DFT results

When the hafnium zirconium nitride HfZrN₂ in C2/m is calculated with r2SCAN meta-GGA, the mean atomic volume is 11.8 Å³ per atom.
We ran PBEsol+SOC on the hafnium titanium carbide HfTiC₂ in P6̄m2 and found that its average DOS within approximately ±0.2 eV of the Fermi level is 0.128 states/eV per atom.
When cubic O₃SrTi is calculated with DFT (PBE), the min. optical phonon freq. at Γ (imag. as negative) is -139.0 1/cm.
We ran SevenNet-l3i5 (machine-learned potential) on CCrHfN in R3m (remark: not the ground state) and found that its isotropic shear modulus μ (Hill approximation) is 60.21 GPa, its Hill-averaged Young's modulus is 166.4 GPa, its elastic modulus C11 is 383.4 GPa, its elastic modulus C12 is 277.1 GPa, its elastic modulus C13 is 133.1 GPa and its elastic modulus C33 is 319.7 GPa.
When WTaFe₂ intermetallic in Fm3̄m is calculated with SevenNet-l3i5 (machine-learned potential), the isotropic shear modulus μ (Hill approximation) is 28.13 GPa, the Hill-averaged Young's modulus is 81.00 GPa, the elastic modulus C11 is 228.3 GPa, the elastic modulus C12 is 222.1 GPa, the elastic modulus C44 is 79.33 GPa and the Hill-averaged Poisson ratio is 0.440.
When the hafnium zirconium selenide HfZrSe₄ in R3̄m is calculated with MACE-MPA-0 (machine-learned potential), the mean atomic volume is 22.0 Å³ per atom.
When quartz (O₂Si) in P3₁21 is calculated with PBE+D3(BJ), the elastic modulus C33 is 113.9 GPa, the elastic modulus C44 is 57.33 GPa, the Hill-averaged Poisson ratio is 0.135, the aggregate compressional wave velocity VP is 6.107 km/s, the isotropic aggregate VS is 3.966 km/s and the Debye characteristic temperature from elastic data is 560.9 K. In the lab, it shows a C33 of 105.75 GPa (quartz, trigonal, single crystal, 298 K), a C44 of 57 GPa (trigonal, single crystal), a Poisson's ratio of 0.082 (trigonal, polycrystal, 293 K, isotropic average from single-crystal data), a longitudinal speed of sound of 5900 m/s (quartz), a transverse speed of sound of 4.05 km/s (Voigt-Reuss-Hill average of measured elastic constants) and a Debye temperature of 586 K (quartz, single crystal).
When O₃SiZn in C2/m (-2.25% uniaxial strain along [010]) is calculated with AM05 (remark: doubtful), the hole eff. mass (directional harmonic avg.) is 1.222 mₑ.
We ran DFT (PBE) on fluorite-type ScH2 in Fm-3m and found that its theoretical energy gap is 0.00 eV.
We ran revTPSS on Ti3MoN2 in Imm2 (+1.5% uniaxial strain along [001]) and found that its theoretical energy gap is 0.00 eV.
We ran DFT (PBE) on the lead bismuth tantalum oxide Pb₂BiTaO₆ in Fm3̄m and found that its hole eff. mass (directional harmonic avg.) is 0.337 mₑ.
When BrMn₂P in P3m1 is calculated with optB88-vdW, the magnetic moment is 0.04 μB/atom.
We ran revTPSS on the yttrium scandium indium nitride YSc₂In₃N₆ in C2/m and found that its conduction-band effective mass is 0.20 mₑ.
We ran rVV10 on the lead tin iodide Pb₂SnI₆ in P3̄m1 (-1.5% biaxial strain in the (0001) plane) and found that its theoretical minimum direct energy gap is 1.810 eV.
When Ba2LaTaO6 in R-3 (+3% biaxial strain in the (0001) plane) is calculated with DFT (PBEsol), the mean atomic volume is 16.5 Å³ per atom.
We ran revPBE+D3(BJ) on tetragonal BiOCl in P4/nmm (+4.5% uniaxial strain along [110]) (remark: without LO-TO splitting) and found that its highest-frequency Γ mode without LO–TO splitting is 477 1/cm.
We ran r2SCAN meta-GGA on HfZr2TiO8 in C222 (-1.6% uniaxial strain along [001]) and found that its mean atomic volume is 13.5 Å³ per atom.
We ran HSE03 on the lanthanum iron sulfide LaFeS₃ in Pm3̄m and found that its magnetic moment is 0.93 μB/atom.
We ran rev-vdW-DF2 on B1 CV (-2% biaxial strain in the (001) plane) and found that its min. optical phonon freq. at Γ (imag. as negative) is 526.9 1/cm.
When MnFe4 in I4/mmm is calculated with DFT (PBEsol) (remark: doubtful), the magnetic moment is 1.35 μB/atom.
We ran DFT (PBE) on double perovskite AlH₆LiNa₂ and found that its theoretical energy gap is 2.67 eV.
When Nd2NiO4 in I4/mmm (at 9 GPa) is calculated with DFT (PBE) (remark: not the ground state; doubtful), the average DOS within approximately ±0.2 eV of the Fermi level is 0.515 states/eV per atom and the spin polarisation in the vicinity of the Fermi level is 48.83 %.
When Hg4CBr4 in I4/mmm is calculated with r2SCAN meta-GGA, the mean atomic volume is 22.8 Å³ per atom.
We ran DFT (PBEsol) on GeNiPdSi in Pm (+4.5% biaxial strain in the (001) plane) and found that its average DOS within approximately ±0.2 eV of the Fermi level is 0.264 states/eV per atom, its strain energy is 34.70 meV/atom and its average in-plane stress (tensile positive) is 8.045 GPa.
When the tungsten molybdenum selenide WMoSe₄ in Pmmn (+0.5% biaxial strain in the (010) plane) is calculated with PBE+D3(BJ), the d_max from Mo to its first coordination shell is 2.537 Å and the relative change in the (010) interplanar spacing is -0.195 %.
When CoPt2Ni in P3m1 is calculated with DFT-LDA, the mean atomic volume is 12.8 Å³ per atom.
We ran SCAN on NaNbO3 in R3m (remark: doubtful: it includes the strain energy of another functional's geometry) and found that its energy difference ΔE with respect to the Pm3̄m phase is -10.83 meV/atom.
We ran CHGNet 0.3.0 (machine-learned potential) on awaruite (FeNi₃) and found that its mean atomic volume is 10.9 Å³ per atom. As measured, it has a volume of 11.14 Å³/atom (diffraction).
When O₄SiTi in Cmmm is calculated with DFT (PBEsol), the hole eff. mass (directional harmonic avg.) is 1.768 mₑ, the isotropic shear modulus μ (Hill approximation) is 149.6 GPa and the Hill-averaged Young's modulus is 375.9 GPa.
When an isolated sheet of Mo₂S₅Se₃W₂ (+3.6% uniaxial strain in its plane, at right angles to a shortest lattice vector) is calculated with Stillinger-Weber (force field), the strain energy is 12.36 meV/atom and the uniaxial stress as force per unit width (positive for tension) is 3.671 N/m.
When the strontium hafnium oxide SrHfO₃ in R3m (on the lattice of SrTiO3) is calculated with DFT (PBEsol) (remark: without LO-TO splitting), the highest-frequency Γ mode without LO–TO splitting is 821 1/cm.
We ran DFT (PBEsol) on CoNi₃Cu₂Sn₂ intermetallic in Pm (+2.4% biaxial strain in the (010) plane) and found that its magnetic moment is 0.07 μB/atom.